Computed values

Within MACE-MPA-0 (machine-learned potential), L10 PtPd ((001)-plane biaxial strain: -1.5%) (remark: without LO-TO splitting) is found to have a maximum zone-center phonon frequency (no LO-TO splitting) of 191 1/cm. Within DFT (PBE), magnesium monoxide (space group P6_3mc) (remark: without LO-TO splitting) is found to have a maximum zone-center phonon frequency (no LO-TO splitting) of 637 1/cm. Experimentally, MgO (rocksalt, Fm-3m) has a highest zone-centre phonon of 396 cm⁻¹ (single crystal, 300 K, infrared spectroscopic ellipsometry).